First-principles data

* SrZrGaSb (space group Amm2), +1% uniaxial strain along [100]: SevenNet-0 (machine-learned potential) (remark: doubtful: it relaxed to a cell whose proportions differ from the given one's by over 8%) V/N 28.1 Å³ per atom
* Au₅Ag₆In₃ (space group P3m1), -0.75% biaxial strain in the (0001) plane: DFT (PBEsol) V/N 17.9 Å³ per atom
* ordered In₀.₅Ga₀.₅S₀.₅Te₀.₂₅Se₀.₂₅ (space group P31m): PBE+D3(BJ) V/N 26.7 Å³ per atom
* HgO (mercuric oxide) (space group Imm2): PBE+D4 V/N 17.7 Å³ per atom; vs experiment: volume = 16.13 Å³/atom (diffraction)
* zinc-blende InSb (space group F-43m), +1.2% uniaxial strain along [111]: PET-MAD-S 1.6 (machine-learned potential) V/N 35.2 Å³ per atom; vs experiment: unstrained InSb (F-43m): volume = 34.12 Å³/atom (diffraction)
* ordered Sc₀.₆Al₀.₄N (space group I4/mmm): PET-OMAD-S (machine-learned potential) V/N 10.1 Å³ per atom
* Fe3SnSi (space group R3m): DFT (PBE) V/N 14.4 Å³ per atom
* chalcopyrite CdGeAs2 (space group I-42d): SCAN V/N 25.2 Å³ per atom
* Fe₁₃Mn₃ (space group P4/mmm), -1.5% biaxial strain in the (001) plane: MEAM (force field) V/N 11.7 Å³ per atom
* ordered Ta₀.₅Nb₂.₅Co₅C₂ (space group P4/m): DFT (PBE) V/N 11.6 Å³ per atom
* NbMoN₂ (space group P6̄m2): DFT (PBE) V/N 10.6 Å³ per atom
* rhombohedral barium titanate: rigid-ion Morse (force field) (remark: doubtful) V/N 12.8 Å³ per atom; vs experiment: volume = 12.83 Å³/atom (diffraction)
* AlBNSb (space group P6̄m2): PBE+D3(BJ) V/N 16.1 Å³ per atom
* marcasite-type ruthenium ditelluride, +1.2% uniaxial strain along [100]: PBE+rVV10L V/N 23.3 Å³ per atom; vs experiment: unstrained RuTe2 (Pnnm): volume = 22.66 Å³/atom (diffraction)
* ZnSiN₂ (zinc silicon nitride) (space group P3m1), +2.4% biaxial strain in the (0001) plane: DFT-LDA V/N 10.5 Å³ per atom
* CuAu-ordered Al₀.₅Ga₀.₅As: PET-OMat-S (machine-learned potential) V/N 23.7 Å³ per atom
* Al₄ZrC₄ (space group P3̄m1), -2% uniaxial strain along [1-100]: PET-MAD-S 1.6 (machine-learned potential) V/N 11.7 Å³ per atom
* NbMoRu₂ (space group P4/mmm), -0.75% biaxial strain in the (100) plane: DFT (PBEsol) V/N 14.8 Å³ per atom
* Mn5Si3-type Zr5Si3 (space group P63/mcm): PET-MAD-S 1.6 (machine-learned potential) V/N 19.4 Å³ per atom; vs experiment: volume = 18.71 Å³/atom (diffraction)
* Ga₂Se₃ (gallium(III) selenide) (space group R3̄c), at 1 GPa: DFT (PBEsol) V/N 21.0 Å³ per atom; vs experiment: Ga2Se3 (Cc) at ambient pressure: volume = 24.56 Å³/atom (diffraction)
* zinc aluminate spinel, +2.25% uniaxial strain along [111]: rigid-ion Morse (force field) V/N 9.4 Å³ per atom; vs experiment: unstrained ZnAl2O4 (Fd-3m): volume = 9.44 Å³/atom (diffraction)
* ordered Mg₀.₇₅Zn₀.₂₅O (space group Pm3̄m): r2SCAN meta-GGA V/N 9.4 Å³ per atom
* TaAl₅ (space group P3̄m1): EAM (force field) (remark: doubtful: it relaxed to a cell whose proportions differ from the given one's by over 8%) V/N 17.2 Å³ per atom
* LaIr₃Si₂ (space group P6/mmm): PET-MAD-S 1.6 (machine-learned potential) V/N 16.9 Å³ per atom
* TiPt₃S₆Se₂ (space group P3m1): PBE+D3(BJ) V/N 18.5 Å³ per atom
* Ti (space group P6/mmm), +2% biaxial strain in the (10-10) plane: DFT (PBE) V/N 17.6 Å³ per atom; vs experiment: unstrained Ti (P63/mmc): volume = 17.64 Å³/atom (diffraction)
* ordered Cd₀.₅Hg₀.₅Te (space group P4̄m2): r2SCAN meta-GGA V/N 35.4 Å³ per atom
* Si7C3 (space group R3m), +0.75% biaxial strain in the (0001) plane: MEAM (force field) V/N 14.2 Å³ per atom
* Ti₃Ta₃Al₂C₄ (space group P3̄m1): DFT (PBEsol) V/N 12.8 Å³ per atom
* Mn2Co4TlGa (space group R-3m): PET-OMat-S (machine-learned potential) V/N 12.7 Å³ per atom
* PbSiGe₂ (space group R3m): SevenNet-l3i5 (machine-learned potential) V/N 27.2 Å³ per atom
* ordered MgS₀.₈₇₅Se₀.₁₂₅ (space group P3m1), +0.5% uniaxial strain along [1-100]: SevenNet-l3i5 (machine-learned potential) V/N 23.6 Å³ per atom